Simulation summary

Compound  Space group  System  measured  Method  Remark  Calculated Eg [eV]
monoclinic SbTeI  C2/m, no. 12  cell and ions relaxed in r2SCAN+rVV10  SbTeI (phase not stated): optical gap 1.28 eV (in the basal plane, E perpendicular to c)  G0W0 from r2SCAN  -  1.39
vysotskite (PdS)  P42/m  -  band gap 1.6 eV  BLYP  -  0.00
Ba3V2O8  R-3m  -  band gap 3.8 eV (powder, diffuse reflectance)  hybrid DFT (HSE06)  -  5.49
monoclinic Sb2O5  C2/c, no. 15  -  Sb2O5 (phase not stated): band gap 3.0 eV (anodic passive film on the metal)  vdW-DF-cx  -  0.67
ilmenite-type MnTiO3  -  -  -  B3LYP  -  3.85
jadarite (NaLiHSiB3O8)  -  -  -  B3LYP  -  7.31
β-MnS  -  -  -  HSEsol  -  3.28
monoclinic Hg3Se2Br2  C2/m, no. 12  cell and ions relaxed in r2SCAN+rVV10  band gap 2.22 eV (direct)  mBJ  -  2.40
PtS  P42/mmc  -  band gap 0.64 eV (thermal gap)  HSE06+D3  -  1.67
α-NiS  P63/mmc  -  band gap 0.15 eV (hexagonal NiAs-type, low-temperature phase, single crystal, optical reflectivity)  HSEsol  -  1.92
monoclinic Ca5(BO3)3F  Cm, no. 8  geometry: r2SCAN  -  evGW0  -  7.70
rhombohedral CsGeCl3  -  -  -  HSEsol  -  2.57
monoclinic CoP2  P21/c, no. 14  -  band gap 0.34 eV (powder, temperature dependence of resistivity)  HSEsol  -  0.63
wurtz-stannite Li2CdGeS4  -  -  optical gap 3.1 eV (diffuse-reflectance spectroscopy)  DFT (LDA)  -  2.28
tetragonal Zn3P2S8  P-4n2, no. 118  geometry: r2SCAN  band gap 3.12 eV (optical)  LC-ωPBE  -  8.65
mohite (Cu2SnS3)  -  geometry: r2SCAN  -  TASK  -  0.16
fergusonite LaNbO4  C2/c  -  band gap 4.35 eV (monoclinic fergusonite, powder, UV-vis diffuse reflectance)  r2SCAN+D4  -  4.30
orthorhombic ZnGeN2  Pna21, no. 33  -  band gap 3.2 eV (powder, diffuse reflectance at room temperature)  DFT (PBEsol)  -  1.83
KAg11V4O16  Pbca  -  -  PBE0  -  3.09
antifluorite Na2Se  Fm-3m, no. 225  -  -  DFT (PBE)  -  2.00
orthorhombic Tb4GaSbS9  Aea2, no. 41  geometry: r2SCAN  band gap 2.44 eV (orthorhombic)  HISS  4f levels left out  3.54
stannite-type Cu2ZnGeSe4  -  -  Cu2ZnGeSe4 (phase not stated): band gap 1.57 eV (300 K, direct, average or recommended value)  DFT (r2SCAN)  -  0.09
zinc-blende HgSe  -  -  band gap 0.0 eV (zero-gap material)  revTPSS  -  0.00
tetragonal CsAuCl3 perovskite  -  -  -  hybrid DFT (HSE06)  -  1.87